DFT results

| crystal | space group | lab value | theory | result |
|---|---|---|---|---|
| Cu3 I3 Pt1 Te2 | P-3m1 | - | DFT-HSE06 | theoretical band-gap energy 1.04 eV |
| AlTaO4 (aluminum tantalate) | F-43m | - | DFT-r2SCAN | formation energy per atom -3.07 eV/atom |
| In2 Mg1 Po4 | I-4 | - | the RPA on the volume (on PBEsol's orbitals) | V_RPA 36.93 Å3/atom |
| Cs4 Eu1 Si2 Te6 | C2 | - | DFT-PBE | cell volume per atom 44.0 Å3/atom |
| TiF2 (titanium difluoride) | P42/mnm | TiF2 (Fm-3m): volume = 11.42 Å³/atom (diffraction) | r2SCAN+U | cell volume per atom 13.3 Å3/atom |
| Co2 O5 Sr2 | Cmmm | - | r2SCAN+U | magnetic moment per atom 0.00 μB per atom |
| HfS2 (hafnium disulfide) | P63mc | HfS2 (1T, CdI2-type, P-3m1): band gap = 1.99 eV (300 K, optical absorption) | DD-RSH-CAM with spin-orbit coupling | theoretical band-gap energy 2.18 eV |
| Rb2MnCl4 | I4/mmm | ordered moment = 4.4 μB (tetragonal, for Mn, 4.2 K) | r2SCAN+U | maximum atomic magnetic moment μ_max 4.47 Bohr magnetons; saturation magnetisation μ_0M_s 0.00 T; energetic preference for ferromagnetism over the lowest-lying alternative ordering -29 meV per magnetic atom |